Computed values

| Compound | Space group | Case | measured | Method | Volume per atom [A^3/atom] |
|---|---|---|---|---|---|
| NiPS3 | No. 12 | -1% [100] uniaxial strain | - | PBE+D3(BJ) | 18 |
| ordered Zr0.25Ti0.75O2 | No. 71 | biaxially strained by +1% in the (001) plane | - | PET-OMat-S (machine-learned potential) | 11 |
| wurtzite BP | - | biaxially strained by +1% in the (0001) plane | unstrained BP (F-43m): volume = 11.77 Å³/atom (diffraction) | GFN1-xTB (tight binding) | 12 |
| Cd2SSe | P3m1 | at 10 GPa | - | PET-OMat-S (machine-learned potential) | 23 |
| Ba3Ge2 | No. 96 | - | - | PBE+D3(BJ) | 35 |
| TaW3S2Se6 | No. 6 | - | - | DFT-LDA | 19 |
| hcp Cu | P63/mmc | at 9 GPa | Cu (Fm-3m) at ambient pressure: volume = 11.50 Å³/atom (diffraction) | DFT (PBEsol) | 11 |
| Ga2AlAs3 | No. 8 | Cm ordering, 44% unlike pairs | - | DFT (PBE) | 24 |
| CaHfSb2S2 | P4mm | - | - | r2SCAN meta-GGA | 23 |
| InGaNAs | No. 160 | biaxially strained by -2% in the (11-20) plane | - | PET-OMat-S (machine-learned potential) | 19 |
| Sr4Fe4O11 | No. 65 | - | volume = 12.17 Å³/atom (diffraction) | r2SCAN meta-GGA | 12 |
| ordered Ta0.25Nb0.75Se2 | No. 10 | - | - | SevenNet-l3i5 (machine-learned potential) | 22 |